DFT results

compound & symmetry & theory & remark & result & expt. \\
\hline
Sc2Te3 (scandium telluride) & R-3c, rhombohedral & DFT-HSE06 & - & cell volume per atom 30.3 Å³/atom & Sc2Te3 (Fddd): volume = 29.41 Å³/atom (298 K, diffraction) \\
SrZnOTe & P63mc, hexagonal & MACE-MPA-0 (machine-learned potential) & without LO-TO splitting & top zone-centre optical mode 555 1/cm & - \\
CdGeP2 chalcopyrite & - & DFT-PBEsol & - & single-crystal elastic constant C44 49.50 GPa; Poisson's ratio (Voigt–Reuss–Hill average) 0.284; longitudinal wave speed c_L in a polycrystal 5.151 km s⁻¹; shear sound speed (polycrystalline) 2.827 km s⁻¹; θ_D from elastic constants 334.0 K & Debye temperature = 340 K \\
La2CoCuC & P4/mmm & DFT-PBEsol & without LO-TO splitting & top zone-centre optical mode 798 1/cm & - \\
SbNO & P-4, tetragonal & DFT-PBEsol & - & calculated E_g^dir 0.986 eV & - \\
intermetallic Nb3Pt4 & I4/mmm, tetragonal & DFT-PBEsol & - & single-crystal elastic constant C33 410.3 GPa; single-crystal elastic constant C44 110.2 GPa; Poisson's ratio (Voigt–Reuss–Hill average) 0.372 & - \\
ZrTi2Pt3GeSi2 & Cm & PET-OMat-S (machine-learned potential) & - & cell volume per atom 18.0 Å³/atom & - \\
Cd4ZnS3Se2 & R3m & DFT-PBEsol & - & formation energy per atom -0.63 eV/atom & - \\
intermetallic LuNbAl4 & F-43m, cubic & DFT-HSE06 & - & cell volume per atom 17.3 Å³/atom & - \\
ScAu3Al2 & P4/mmm & DFT-PBEsol & - & formation energy per atom -0.55 eV/atom & - \\
intermetallic Mg3Ca & I4/mmm, tetragonal & DFT-r2SCAN & - & 300 K lattice-scattering resistivity in the basal plane 9.813 micro-ohm cm; e-ph resistivity at 300 K (I ∥ c) 13.46 micro-ohm cm; λ 0.320; electron mean free path λ (300 K) 11.69 nm & - \\
PdTeSe4 & P2/m, monoclinic & DFT-r2SCAN & doubtful: the cell and its end members may not have kept one structure & energy relative to the composition-weighted average of PdTe5 and PdSe5 in their P2/m forms -31.00 meV per atom & - \\